GGA-PBE predicts that the (110) surface of SrH2 (Fm-3m) (10.4 Å film) has a vertical distance between the film's topmost and bottommost nuclei of 8.237 Å and a minimum distance between any two atoms of 2.422 Å.
HSE gives the Al₅PAs₃Sb (112̄0) surface (No. 160) (slab thickness = 8.1 Å) an electron affinity χ of 4.0 eV.
GGA-PBE gives In substituting for Cd in CdO (F-43m) (1 in 16) a cell length a of 5.153 Å, an average nearest-neighbor distance at the 4-coordinate dopant site of 2.113 Å and a relative change in mean atomic volume of -0.031 %.
r2SCAN+rVV10 gives bromine replacing sulfur (site 3 of 3) in NbMoS₃Se (No. 156) (1-in-12 replacement) an electronic DOS in a window of about ±0.4 eV centered on the Fermi energy of 0.255 states/eV per atom.
r2SCAN+D3(BJ) predicts that Mo4S3Se5 (P3m1) has a cell length a of 3.251 Å and a unit-cell edge length c of 25.50 Å.
GGA-PBEsol predicts that Cd₃Se₂S (No. 36) has a cell volume per atom of 27 A^3/atom.
GFN1-xTB (tight binding) gives a neutral missing carbon atom (next to 1 Ge and 3 Si) in Ge₃Si₂C (No. 8) (36-atom simulation cell) an electronic DOS in a window of about ±0.4 eV centered on the Fermi energy of 0.189 states/eV per atom.
SevenNet-0 (machine-learned potential) gives MgZn₄O₅ (No. 12) a cell volume per atom of 10 A^3/atom.
GGA-PBEsol gives a (100)-oriented film of sodium sulfhydrate (slab thickness of about 11 Å, indexed in the ordered cell, Na atoms nearest the surface replaced with Li) an ionization potential (IP) of 5.7 eV.
GGA-PBE gives Sb substituting for Si (next to 1 Co and 3 Ni) in CoNi3Si8 (Pmmm) (1 in 16) a cell length a of 3.886 Å, a lattice parameter b of 5.491 Å, a unit-cell edge length c of 7.752 Å, an average nearest-neighbor distance at the 4-coordinate dopant site of 2.481 Å and a relative change in mean atomic volume of 4.569 %.
r2SCAN+D3(BJ) gives a sheet of Ti4N4Cl3Br (Fmm2) (2 layers) (remark: doubtful) an electron affinity χ of 6.1 eV.
Measurements on bulk ZrTiO4 (alloy, Pbcn) find a band gap of 3.65 eV (diffuse reflectance at room temperature). HSE gives the zirconium titanate (001) surface (No. 13) (slab thickness = 5.1 Å) a computed band gap E_g of 4.2 eV.